PBE run on LaRu2P2 (space group I4/mmm) finished: volume per atom = 17.8 A^3/atom
GFN1-xTB (tight binding) run on Si3Ge2C3 (space group Cmm2) finished: volume per atom = 14.3 A^3/atom
PET-OMAD-S (machine-learned potential) run on PbGeBi2Te5 (space group P1) finished: volume per atom = 32.9 A^3/atom
PBEsol run on In2GaAs3 (space group Cc) finished: volume per atom = 26.3 A^3/atom
PET-OMat-S (machine-learned potential) run on Zr12MnNiTe4 (space group P-62m) finished: volume per atom = 21.4 A^3/atom
Stillinger-Weber (force field) run on Cd2ZnSeTe2 (space group Imm2) finished: volume per atom = 29.9 A^3/atom
PET-OMAD-S (machine-learned potential) run on Al3InPAs3 (space group Pmm2) finished: volume per atom = 23.4 A^3/atom
PET-MAD-S 1.6 (machine-learned potential) run on Zn5S4Se (space group Imm2) finished: volume per atom = 20.2 A^3/atom
MACE-MPA-0 (machine-learned potential) run on HfSnGe2O8 (space group P2/m) finished: volume per atom = 11.2 A^3/atom
LDA+SOC run on ordered AlS0.5Se0.5 (space group P-6m2) finished: volume per atom = 22.4 A^3/atom
PBE+D3(BJ) run on zinc-blende InP finished: volume per atom = 25.8 A^3/atom [measured: volume = 25.03 Å³/atom (diffraction)]
PBE run on CsLiCrO4 (space group F-43m) finished: volume per atom = 19.9 A^3/atom
EAM (force field) run on hcp Al finished: volume per atom = 17.0 A^3/atom [measured: Al (Fm-3m): volume = 16.60 Å³/atom (diffraction)]
MACE-MPA-0+D3(BJ) (machine-learned potential) run on Be3ZnSTe2Se (space group Cm) finished: volume per atom = 20.1 A^3/atom
EAM (force field) run on TiNiCu (space group I4mm) (remark: doubtful: it relaxed to a cell whose proportions differ from the given one's by over 8%) finished: volume per atom = 13.5 A^3/atom
AM05 run on SnGeTi2O8 (space group Pmmm) finished: volume per atom = 10.8 A^3/atom
PBE run on TaW (space group Cmmm) finished: volume per atom = 17.0 A^3/atom
optB88-vdW run on TiZrGe2Si2 (space group F222) finished: volume per atom = 16.9 A^3/atom
r2SCAN+D3(BJ) run on ordered InTe0.5Se0.5 (space group Pmn21) finished: volume per atom = 32.9 A^3/atom
PBE run on fcc Pt finished: volume per atom = 15.7 A^3/atom [measured: volume = 15.09 Å³/atom (diffraction)]
PBEsol run on Pt2Cu2TeS3 (space group I4/mmm) finished: volume per atom = 16.2 A^3/atom
PBE+D3(BJ) run on CaCd2P2 (space group P-3m1) finished: volume per atom = 21.9 A^3/atom [measured: volume = 22.28 Å³/atom (diffraction)]
PBE run on ordered Sc0.8In0.2N (space group Immm) finished: volume per atom = 11.7 A^3/atom
PET-MAD-S 1.6 (machine-learned potential) run on ordered Al0.75In0.25 (space group Pm-3m) finished: volume per atom = 18.3 A^3/atom